- CoNi3Au2Sn8 in Pm, #6, lattice parameters set to CoPd3Au2Sn8 values: HSE theoretical band gap 0.00 eV
- Ti5Te4 in I4/m, #87, at 0.5 GPa: LDA volume 20.4 Å³ per atom [measured: Ti5Te4 (I4/m) at ambient pressure: volume = 21.65 Å³/atom (diffraction)]
- Rb4LiI5 in Immm, #71: PET-OMat-S+D3(BJ) (machine-learned potential) energy of formation -1.65 eV per atom
- InGa2Al3As6 in P3m1, #156, under uniaxial strain of -0.8% in the [11-20] direction: GFN1-xTB (tight binding) volume 22.5 Å³ per atom
- WIn2OF5 in I4mm, #107, at 6 GPa: r²SCAN density of states within about 0.2 eV of the Fermi level 0.595 states/eV per atom
- Zr3CuAs in Cmcm: GGA-PBEsol bulk modulus 115 GPa
- Ta2Mo5 in I4/mmm, #139: SevenNet-l3i5 (machine-learned potential) shear modulus (Hill average) 48.08 GPa, Young's modulus (Hill average) 135.5 GPa, elastic constant C11 326.9 GPa, elastic constant C12 212.2 GPa, elastic constant C13 210.0 GPa, elastic constant C33 312.3 GPa
- Ca3Ga in P4/mmm, #123: PET-OMat-S (machine-learned potential) energy of formation -0.24 eV per atom
- Cs3Rb2AuSbAs in R3m, #160: PET-OMAD-S (machine-learned potential) shear modulus (Hill average) 8.02 GPa, Young's modulus (Hill average) 20.64 GPa, elastic constant C11 29.59 GPa, elastic constant C12 13.23 GPa, elastic constant C13 5.01 GPa, elastic constant C33 39.84 GPa
- Cu4AuIn in C2/m, #12: r²SCAN energy of formation -0.03 eV per atom
- Rb2Sb2SSe3 in P1, #1: mTASK mean electron mass 0.72 electron masses
- ZrNbC in P-3m1, #164: GGA-PBEsol theoretical band gap 0.00 eV
- Sr2Ca4SeTe5 in C2/m, #12, under uniaxial strain of -1% in the [010] direction: GGA-PBEsol hole mass (harmonic mean over directions) 0.323 m_e, energy relative to the unstrained cell 0.567 meV/atom, uniaxial stress, positive in tension -0.546 GPa
- Pb3Hg3S2Te4 in P3m1, #156: r²SCAN energy of formation -0.24 eV per atom
- AgCd2GaTe4 in Pm, #6: GGA-PBEsol volume 32.1 Å³ per atom
- wurtzite-stannite copper cadmium germanium sulfide in Pmn21, #31, under uniaxial strain of +1.6% in the [001] direction: GLLB-SC theoretical smallest direct gap 1.660 eV [measured: unstrained Cu2CdGeS4 (wurtz-stannite, Pmn21): band gap = 2.0 eV (300 K, average or recommended value)]
- Pb2Cd4SSe5 in P3m1, #156: GGA-PBEsol mean electron mass 0.19 electron masses
- TiTa2W4 in C2/m, #12: GGA-PBEsol volume 16.2 Å³ per atom
- Cs2MoF5 in P4/mmm: r²SCAN largest spin moment on one atom 2.535 μB
- W2Mo3N5 in P-6m2: SCAN density of states within about 0.2 eV of the Fermi level 0.579 states/eV per atom
- Mo3PtB4 in Pmmm, #47: SG4 density of states within about 0.2 eV of the Fermi level 0.469 states/eV per atom
- Ag3Cu7 in C2/m, #12: GGA-PBEsol density of states within about 0.2 eV of the Fermi level 0.282 states/eV per atom
- SnBi4S7 in Cm, #8: r2SCAN+rVV10 mean distance from the Sn site to its 6 nearest neighbours 2.868 Å
- Co6Ni2SiGe3 in P3m1, #156: GGA-PBEsol volume 11.0 Å³ per atom
- BeO in Fm-3m: LDA mean electronic relative permittivity 3.642, long-wavelength refractive index (mean over directions) 1.909, birefringence (extraordinary less ordinary index) 0.000 [measured: BeO (P63mc): size of the birefringence = 0.014 (single crystal); BeO (bromellite (wurtzite type), P63mc): refractive index = 1.719 (at 589 nm); BeO (wurtzite, P63mc): electronic permittivity = 2.95]
- Cu2SnSiP4 in I-4, #82: HSE volume 19.5 Å³ per atom
- C4H9N in P21/c, #14, +2.25% shear deformation between [100] and [010]: rVV10 (remark: doubtful: the cell may not be fully relaxed) theoretical smallest direct gap 3.922 eV
- PdPtAuZn in I4/mmm, #139: r²SCAN density of states within about 0.2 eV of the Fermi level 0.312 states/eV per atom, shear modulus (Hill average) 45.05 GPa, Young's modulus (Hill average) 124.8 GPa, elastic constant C11 238.8 GPa, elastic constant C12 126.6 GPa, elastic constant C13 172.3 GPa
- PbCd3Te4 in R3m, #160: LAK theoretical band gap 1.38 eV
- KAgZn2F6 in P4/mmm: LDA (remark: doubtful: it includes the strain energy of another functional's geometry) energy of formation -2.26 eV per atom
- Ba3CoNb2O9 in P-3m1: r²SCAN energy of formation -2.99 eV per atom
- Cs2PoI6 in Fm-3m, #225: r²SCAN energy of formation -1.18 eV per atom